Compound; Symmetry; System; Method; Remark; Result; observed
pyrite-type RuS2; Pa-3; at 9 GPa; GW (G0W0 from PBEsol); -; computed band gap 0.70 eV; RuS2 (Pa-3) at ambient pressure: band gap = 1.3 eV (indirect)
niobium monoarsenide (NbAs); I4_1md, #109; lattice parameters set to NbP values; PBE; -; bulk modulus 250 GPa; NbAs (tetragonal, I41md): bulk modulus = 179.6 GPa (powder, 300 K, high-pressure XRD)
Pb8S2Se3Te3; Pmm2, #25; +2% [001] uniaxial strain, lateral dimensions fixed; LDA; -; computed band gap 0.48 eV; -
B4NP2As; Amm2; at 12 GPa; PET-OMat-S (machine-learned potential); -; volume 10.2 Å³ per atom; -
CoMnY2O6; P-6m2, #187; -; PBE; not the ground state; computed band gap 0.00 eV; -
VNb5N3; Cm, #8; +0.75% biaxial strain parallel to (001); RPBE; -; density of states within about 0.2 eV of the Fermi level 0.462 states/eV per atom; -
Li5TaO5; C2/m; -0.8% uniaxial strain along [100]; HSE06; -; computed smallest direct gap 5.363 eV; -
Ni3SO6; R3, #146; -; PBEsol; not the ground state; "shear modulus (Hill average) 73.82 GPa; Young's modulus (Hill average) 193.5 GPa; elastic constant C11 330.9 GPa; elastic constant C12 151.4 GPa; elastic constant C13 93.16 GPa; elastic constant C33 236.7 GPa"; -
pyrite-type titania; -; -; GW (G0W0 from PBE); -; computed smallest direct gap 2.834 eV; TiO2 (anatase, I41/amd): smallest direct gap = 3.5 eV
β-disodium disulfide; -; +1.5% biaxial strain parallel to (11-20); GW (G0W0 from PBEsol); -; computed band gap 2.76 eV; -
Sn3CaO4; -; ultrathin sheet, in-plane strain: +1%, biaxial; PBEsol+D3(BJ); -; "energy relative to the unstrained cell 1.422 meV/atom; mean in-plane stress, positive in tension 0.564 N/m"; -
zinc(II) sulfide (ZnS); P6_3/mmc, #194; -; PBE+D3(BJ); doubtful: it includes the strain energy of another functional's geometry; energy relative to the P63mc (form 1) structure 270.0 meV/atom; -